monoclinic Ag5Hg2O6 (C2/m, #12)
functional: r2SCAN
theoretical energy band gap: 0.0 eV

cubic perovskite CsEuF3
functional: r2SCAN+U, with Eu²⁺ and U = 5 eV
energy position of the first unoccupied 4f state from r²SCAN+U: 15.2 eV
top of the occupied 4f states (r2SCAN+U): 4.8 eV

Pd3Bi (I4/mmm)
functional: r2SCAN
average volume per atom: 17 Å³/atom

Cs5CuN2 (Cmcm)
functional: r2SCAN+rVV10
net magnetization: 0.0 μB/atom

monoclinic S5Sb2Ti (C2/m, #12)
functional: HSE06
theoretical energy band gap: 0.0 eV

tetragonal Ba4Mn2Nb2O11 (I4/mmm, #139)
functional: r2SCAN+U
formation energy from the elements: -3.0 eV/atom

rhombohedral NaPF6 (sodium hexafluorophosphate) (R-3, #148)
functional: HSE06
average volume per atom: 14 Å³/atom
lab value: NaPF6 (Fm-3m): volume = 13.79 Å³/atom (diffraction)

rhombohedral Cl6MnNi (R-3, #148)
functional: r2SCAN+U+rVV10
net magnetization: 0.6 μB/atom